DFT results

PbGe$_{3}$Se$_{4}$ (Pm, No. 6), +3% biaxial strain in the (001) plane, other dimensions held | GW (G0W0@PBE) | calculated band-gap energy 1.24 eV
wurtzite CdS, +2.4% biaxial strain in the (11-20) plane, other dimensions held | HSE06@PBE | calculated band-gap energy 1.92 eV; vs measured: unstrained CdS (P63mc): band gap 2.5 eV
MgZnO$_{2}$ (Cm, No. 8) | DFT (PBEsol) | calculated band-gap energy 1.88 eV; vs measured: MgZnO2 (alloy, P63mc): band gap 4.5 eV (film)
LaYO$_{3}$ (P3m1, No. 156), +2% uniaxial strain along [0001] | DFT (LDA) | calculated band-gap energy 3.88 eV
InAl$_{5}$P$_{6}$ (Cm, No. 8) | HSE06@PBE | calculated band-gap energy 2.15 eV
spinel Co$_{3}$O$_{4}$ | DFT (r2SCAN) | calculated band-gap energy 1.05 eV
Cs$_{2}$BaSnI$_{6}$ (P4/m, No. 83), +1% biaxial strain in the (001) plane | HSE06@PBE | calculated band-gap energy 2.17 eV
SnC$_{2}$O$_{6}$ (C2, No. 5) | HSE06@PBE | calculated band-gap energy 4.63 eV
SrZrO$_{3}$ (P4mm, No. 99) | hybrid DFT (HSE06) | calculated band-gap energy 4.92 eV
tetragonal ZrO$_{2}$, -2.4% biaxial strain in the (001) plane | PBE0@PBE | calculated band-gap energy 6.92 eV; vs measured: unstrained ZrO2 (tetragonal, P42/nmc): band gap 5.8 eV
InBNAs (P-6m2) | HSE06@PBE | calculated band-gap energy 1.23 eV
BaPbSn$_{2}$O$_{6}$ (Amm2, No. 38), -0.8% biaxial strain in the (001) plane | HSE06@PBE | calculated band-gap energy 2.38 eV
NaLiFe2F6 (Amm2), +2% uniaxial strain along [001] | DFT (PBEsol) | calculated band-gap energy 0.00 eV
Sc4YN5 (R-3m) | DFT (r2SCAN) | calculated band-gap energy 0.32 eV
Zn$_{2}$Hg$_{2}$S$_{3}$Se (Pmm2, No. 25), -1.6% uniaxial strain along [100] | HSE06@PBE | calculated band-gap energy 1.21 eV
Ge$_{2}$SbGaTe$_{5}$ (P3m1, No. 156) | vdW-DF-C09 | calculated band-gap energy 0.00 eV
ZrTiO$_{4}$ (R$\bar{3}$m, No. 166), at 6 GPa | DFT (LDA) | calculated band-gap energy 1.53 eV; vs measured: ZrTiO4 (alloy, Pbcn) at ambient pressure: band gap 3.65 eV (diffuse reflectance at room temperature)
Ruddlesden-Popper Sr$_{2}$HfO$_{4}$ | HSE06@PBE | calculated band-gap energy 5.36 eV
Ta$_{6}$O (C2/m, No. 12), -1% biaxial strain in the (001) plane | DFT (PBEsol) | calculated band-gap energy 0.00 eV
SbBN$_{2}$ (Amm2, No. 38) | HSE03 | calculated band-gap energy 0.00 eV
CsK2ScV2O8 (P-3m1), -3% uniaxial strain along [11-20] | hybrid DFT (HSE06) | calculated band-gap energy 4.59 eV
HfZrSi$_{2}$O$_{8}$ (Amm2, No. 38), at 1.5 GPa | DFT (r2SCAN) | calculated band-gap energy 3.46 eV
perovskite-type RbNbO$_{3}$ (Amm2, No. 38), -1.2% uniaxial strain along [001] | PBE0 | calculated band-gap energy 4.16 eV
In$_{2}$Ga$_{2}$SeTe$_{3}$ (Pmm2, No. 25), at 4.5 GPa | PBE+D3 | calculated band-gap energy 0.00 eV
Zr$_{4}$Ti$_{2}$NbMoSi$_{8}$ (Cm, No. 8) | DFT (PBE) | calculated band-gap energy 0.00 eV
GaB$_{3}$N$_{3}$As (Cm, No. 8) | HSE06@PBE | calculated band-gap energy 1.24 eV
Cr$_{4}$SeTe$_{3}$ (P4mm, No. 99) | vdW-DF-cx (remark: not the ground state) | calculated band-gap energy 0.00 eV
SnGeSi (Imma, No. 74) | DFT (PBEsol) | calculated band-gap energy 0.00 eV
ZrSiC$_{2}$ (R3m, No. 160), +4.5% biaxial strain in the (0001) plane | PBE0 | calculated band-gap energy 2.71 eV
NiCdCuAl (F$\bar{4}$3m, No. 216), on the lattice of NiPtCuAl | DFT (PBE) | calculated band-gap energy 0.00 eV
MnCr$_{2}$S$_{4}$ (C2/m, No. 12), +1.2% uniaxial strain along [010] | DFT (PBEsol) | calculated band-gap energy 0.00 eV
ZrPd$_{3}$Si$_{2}$Ge$_{2}$ (Pm, No. 6) | DFT (PBE) | calculated band-gap energy 0.00 eV